Computed values

ordered Ta₀.₅Nb₀.₅VO₅ (space group #6), -2% uniaxial strain along [010]
functional: DFT (PBE)
lattice constant a: 4.034 Å
lattice constant b: 3.659 Å
lattice constant c: 12.59 Å
density: 4.788 g/cm³
mean distance to the nearest neighbour: 1.781 Å
shortest distance from Ta to its first shell of neighbours: 1.834 Å

AlCu (space group #11), +1% biaxial strain in the (010) plane
functional: DFT (PBEsol)
remark: doubtful
energy relative to the unstrained cell: 1.622 meV/atom

AlBAs2 (space group Cm), +1.5% biaxial strain in the (001) plane
functional: DFT (PBEsol)
lattice constant a: 14.87 Å
lattice constant b: 3.494 Å
lattice constant c: 10.73 Å
density: 4.065 g/cm³
mean distance to the nearest neighbour: 2.149 Å
shortest distance from As to its first shell of neighbours: 1.959 Å

HFeO₂ (space group #15)
functional: DFT (PBEsol)
magnetic moment: 0.0 μB per atom

silver antimony sulfide (space group #47)
functional: PET-OMat-S (machine-learned potential)
lowest optical phonon at the zone centre (negative if imaginary): 28.16 cm⁻¹

TiSi2O6 (space group C222)
functional: RPBE
formation energy: -2.6 eV per atom

RuAg₂Co₃ (space group #156)
functional: DFT (PBE)
formation energy: 0.3 eV per atom

C14 HfFe2 (space group P63/mmc), at 5 GPa
functional: DFT (PBE)
change in volume: -2.929 %

L12 FeCu₃ (space group #221)
functional: DFT (PBE)
remark: not the ground state
elastic constant C12: 129.7 GPa
elastic constant C44: 41.76 GPa
largest spin moment on one atom: 2.613 μB
Poisson's ratio (Hill average): 0.413
longitudinal speed of sound in a polycrystal: 4.535 km/s
transverse speed of sound in a polycrystal: 1.747 km/s

zinc blende ZnSe, +1% biaxial strain in the (001) plane
functional: RPBE
energy relative to the unstrained cell: 0.983 meV/atom
mean in-plane stress, positive in tension: 0.599 GPa

Au3Cd (space group Pm-3m)
functional: DFT (PBEsol)
lowest optical phonon at the zone centre (negative if imaginary): 74.76 cm⁻¹

ordered Cd₀.₂Zn₀.₈S₀.₂Se₀.₈ (space group #44), +3.6% shear strain between [001] and [100]
functional: Stillinger-Weber (force field)
energy relative to the unstrained cell: 3.342 meV/atom
shear stress: 1.311 GPa

HfZrO4 (space group Pmmn), +2.4% biaxial strain in the (001) plane, other dimensions held
functional: HSE06@PBE
calculated band gap: 5.8 eV

AlYO₃ (space group #156), at 6 GPa
functional: DFT (PBEsol)
lattice constant a: 3.303 Å
lattice constant c: 5.883 Å
density: 4.896 g/cm³
mean distance to the nearest neighbour: 1.971 Å
shortest distance from Y to its first shell of neighbours: 2.182 Å
longest distance from Y to its first shell of neighbours: 2.233 Å
expt.: AlYO3 (orthorhombic perovskite, Pnma) at ambient pressure: density 5.35 g/cm³

ThRh₂ (space group #194), at 1.5 GPa
functional: r2SCAN meta-GGA
density of states within about 0.2 eV of the Fermi level: 0.248 states/eV per atom

ScLiSTe (space group Pmm2)
functional: r2SCAN meta-GGA
formation energy: -1.5 eV per atom

Mn₂OTe (space group #25)
functional: PET-OMat-S (machine-learned potential)
remark: doubtful: it relaxed to a cell whose proportions differ from the given one's by over 8%; without LO-TO splitting
highest zone-center phonon: 351 cm⁻¹

MgCd2ZnO4 (space group P3m1)
functional: SevenNet-l3i5 (machine-learned potential)
elastic constant C44: 24.51 GPa
Poisson's ratio (Hill average): 0.376
longitudinal speed of sound in a polycrystal: 5.160 km/s
transverse speed of sound in a polycrystal: 2.302 km/s
elastic Debye temperature: 316.1 K

rock-salt HfC (space group Fm-3m)
functional: PET-OMAD-S (machine-learned potential)
volume: 12 Å³ per atom

MgZrH6 (space group R-3m), on the lattice of CdZrH6
functional: DFT (PBEsol)
remark: doubtful
density of states within about 0.2 eV of the Fermi level: 0.049 states/eV per atom

α-GaHO2 (space group Pnma)
functional: DFT (PBEsol)
remark: doubtful: it includes the strain energy of another functional's geometry
formation energy: -1.7 eV per atom
expt.: formation enthalpy -705.1 kJ/mol (powder, from solubility measurements and heat-capacity entropy)

Zr₃As (space group #194)
functional: r2SCAN meta-GGA
formation energy: -0.4 eV per atom

YIn₂AlN₄ (space group #6)
functional: HSE06@PBE
calculated band gap: 1.8 eV

rokühnite (H₄FeO₂Cl₂), +1.5% biaxial strain in the (010) plane
functional: DFT (PBE)
magnetic moment: 0.4 μB per atom
expt.: unstrained H4FeO2Cl2 (C2/m): saturation moment per atom 0.4722 μB (in a saturating field, 4 K, static-field magnetization)

berthierite (FeSb₂S₄), -2.4% biaxial strain in the (001) plane
functional: DFT (PBEsol)
volume: 18 Å³ per atom
expt.: unstrained FeSb2S4 (Pnma): volume 21.65 Å³/atom (diffraction)

tetragonal BaTiO3 (space group P4mm), -0.5% biaxial strain in the (100) plane
functional: PBE0
calculated band gap: 4.1 eV
expt.: BaTiO3 (P4mm): band gap 3.2 eV (undoped)

Fe₃Co₅Pt₈ (space group #38)
functional: rev-vdW-DF2
density of states within about 0.4 eV of the Fermi level: 1.087 states/eV per atom
spin polarisation near the Fermi level: -46.55 %
largest spin moment on one atom: 2.859 μB

LiAu₂ (space group #164)
functional: DFT (PBE)
remark: without LO-TO splitting
highest zone-center phonon: 398 cm⁻¹

WNb3Mo2C3 (space group P3m1)
functional: DFT (PBE)
formation energy: -0.4 eV per atom

TiTaO₄ (space group #113)
functional: r2SCAN meta-GGA
largest spin moment on one atom: 0.795 μB

TiVO₄ (space group #65), +4.5% uniaxial strain along [001], other dimensions held
functional: optB88-vdW
density of states within about 0.2 eV of the Fermi level: 0.648 states/eV per atom
spin polarisation near the Fermi level: 99.99 %
largest spin moment on one atom: 0.991 μB

ordered Cd₀.₅Zn₀.₅Se₀.₅Te₀.₅ (space group #156), +2.4% uniaxial strain along [11-20]
functional: Stillinger-Weber (force field)
volume: 28 Å³ per atom